| Compound | Symmetry | Case | Method | Remark | Result | measured |
|---|---|---|---|---|---|---|
| ThCr2Si2-type SrPd$_2$Sb$_2$(102) surface | - | - | r²SCAN | - | work function 3.6 eV | - |
| hexagonal NbFeB | No. 189 | - | r²SCAN | - | largest atomic moment 1.82 μB; magnetisation 0.13 T; size of the spin polarisation at Fermi level 28 %; lead of parallel spins over the best other order -128 meV per magnetic atom | - |
| rhombohedral Na$_2$Zn$_3$ | No. 166 | - | r²SCAN | - | volume 21 Å³ per atom | - |
| perovskite CaCrO$_3$ | - | - | r2SCAN+U+rVV10 | - | hole mass in the lightest direction 3.38 mₑ; hole mass in the heaviest direction 27.43 mₑ; distance from the holes' edge to the other spin's 0.00 eV; holes' distance to the next band at their edge 0.00 eV | - |
| tetragonal AgZn$_2$InTe$_4$ | No. 82 | - | an optimally tuned hybrid (PBE-based) | - | tuned share of exact exchange at short range 32.0 %; spread of the Wannier function that it's tuned on 3.37 Å² | - |
| tetragonal Hg$_2$GeSe$_4$ | No. 82 | - | r²SCAN | - | bulk modulus 34 GPa | - |
| orthorhombic (NH$_4$)$_2$Mg$_3$(SO$_4$)$_3$(OH)$_2$·2H$_2$O | No. 36 | - | r2SCAN+rVV10 | - | formation energy -1.5 eV per atom | - |
| La7Ga16HfO36 | P1 | - | r²SCAN | the magnetic order is undecided | net magnetic moment 0.0 μB per atom | - |
| triclinic ordered AgGa$_{0.125}$Al$_{0.875}$O$_2$ | No. 1 | - | r2SCANh | - | formation energy -2.0 eV per atom | - |
| WSi8As7S8 | P1 | - | HSE | - | calculated band gap 1.5 eV | - |
| tetragonal ordered Sn$_{0.5}$Ge$_{0.5}$C | No. 122 | no spin | r2SCAN+rVV10 | - | volume 14 Å³ per atom | - |
| monoclinic Ta$_8$Sn | No. 12 | - | r²SCAN | - | bulk modulus 193 GPa | - |
| tetragonal Zr$_4$TaAl$_3$(101) surface | No. 140 | - | GGA-PBEsol | - | surface energy 2.0 J/m² | - |
| monoclinic La$_3$ScO$_6$ | No. 14 | - | HSE | - | calculated band gap 5.8 eV | - |
| cubic Ba$_2$CaWO$_6$ (barium calcium tungsten oxide) | No. 225 | - | PBE0 | - | formation energy -2.9 eV per atom | - |
| triclinic AgHg$_3$Cd$_8$Se$_{12}$ | No. 1 | - | r2SCANh | - | net magnetic moment 0.0 μB per atom | - |
| trigonal Bi$_3$GaSi$_6$O$_{18}$ | No. 143 | - | r2SCANh | - | net magnetic moment 0.0 μB per atom | - |
| wurtzite aluminium nitride | - | Mn$_{\mathrm{Al}}$ center | r2SCAN, against HSE06's band edges | - | defect's donor level, below the conduction-band bottom 3.77 eV; defect's acceptor level, above the valence-band top 2.71 eV; defect's deepest level, from the nearer band edge 2.71 eV; peak of the defect's emission 2.11 eV; defect's classical barrier to capture 1.42 eV | - |
| tetragonal Mo$_2$FeB$_2$ (molybdenum iron boride) | No. 127 | (201) slab | RPBE | - | adsorption energy of H by RPBE -0.67 eV; adsorption energy of OH by RPBE -0.66 eV; adsorption energy of H less that of OH by RPBE -0.01 eV | - |
| monoclinic Zn$_4$V$_2$O$_9$ | No. 4 | Na$_{\mathrm{Zn}}$ center | r2SCAN, against HSE06's band edges | - | defect's acceptor level, above the valence-band top 0.82 eV; defect's deepest level, from the nearer band edge 0.82 eV; peak of the defect's emission 2.15 eV; defect's classical barrier to capture 1.13 eV | - |
| Sr2NiWO6 | I4/m | - | HSE | - | calculated band gap 4.3 eV | band gap = 3.3 eV (powder, UV-vis diffuse reflectance) |
| hexagonal Lu$_5$Pb$_3$ | No. 193 | - | r²SCAN | - | net magnetic moment 0.0 μB per atom | - |
| Al2BiS4 | P4/nnc | - | HSE | - | calculated least direct gap 3.50 eV; calculated band gap with spin-orbit coupling 2.37 eV | - |
| orthorhombic Nb$_5$B$_6$ | No. 65 | neutral V$_{\mathrm{B}}$ center | r²SCAN | - | energy of a vacancy of the most electronegative element 1.53 eV; change of the net moment by a vacancy 0.00 μB | - |
| monoclinic ZnNiTe$_3$O$_8$ | No. 5 | - | r2SCAN+U | - | formation energy -1.3 eV per atom | - |
| C14 Laves phase Mo$_2$Ni$_3$Si(21$\bar{3}$0) surface | - | - | r²SCAN | - | work function 4.5 eV | - |
| Ruddlesden-Popper K$_3$Zn$_2$F$_7$ | - | - | r²SCAN | - | formation energy -2.9 eV per atom | - |
| orthorhombic CuMnVO$_4$ | No. 63 | - | r2SCAN+U+rVV10 | - | net magnetic moment 0.0 μB per atom | - |
| orthorhombic Ba$_2$Rh$_3$ | No. 64 | - | r²SCAN | - | formation energy -0.2 eV per atom | - |
| TiWSi | P-62m | (30-32) surface | r²SCAN | perhaps lowered by a distortion | surface energy 2.5 J/m² | - |
| tetragonal W$_{11}$Al$_4$(111) surface | No. 136 | - | r²SCAN | - | surface energy 3.1 J/m² | - |
| RbMoSbO6 | Ima2 | - | HSE | - | net magnetic moment 0.0 μB per atom | - |